First-principles data

Task: estimate the r2SCAN+D3(BJ) result for monoclinic C₂N₄O₄S₃ (space group C2/c, #15) (at 3 GPa).
Answer: volume 13 Å³/atom
Experiment gives C2N4O4S3 (C2/c) at ambient pressure a volume of 15.61 Å³/atom (293 K, diffraction).

Task: estimate the r2SCAN meta-GGA result for monoclinic CaS₃Zn₂ (space group C2/m, #12).
Answer: volume 18 Å³/atom

Q: What does PET-MAD-S 1.6 (machine-learned potential) give for K4HF3 (space group Pm-3m)?
A: The volume is 19 Å³/atom.

Task: estimate the MACE-MPA-0 (machine-learned potential) result for monoclinic Mn₃Pd₅ (space group P2/m, #10).
Answer: volume 15 Å³/atom